BiPbLi2Ca4 (R-3m) by PET-OMAD-S (machine-learned potential) => elastic stiffness coefficient c44 15.65 GPa
BiIn (Fm-3m) by PBE+D3 => density of electronic states g(E) within roughly 0.2 eV on either side of the Fermi level 0.665 states/eV per atom, ⟨v_F⟩ 10.55 10⁵ m/s
TiSiC2 (R3m) by PBE => calculated VBM–CBM gap 1.28 eV
Zn3CdS2Te2 (P-4m2) by PBE+D3 (remark: doubtful) => directionally averaged hole effective mass (harmonic mean) 0.232 m_0
t-Se by r2SCAN+D3(BJ) => atomic volume 27.0 A^3/atom; vs observed: volume = 27.26 Å³/atom (diffraction)
ordered Hf0.5Ti0.5O2 (Pmn2_1), [010] axis strained uniaxially by +1.5% by PBEsol => atomic volume 18.6 A^3/atom
TiZr2C3 (Immm) by PBE => atomic volume 12.1 A^3/atom
InScO3 (P6_3/mmc), at 6 GPa by PBE0 => calculated direct band gap 4.902 eV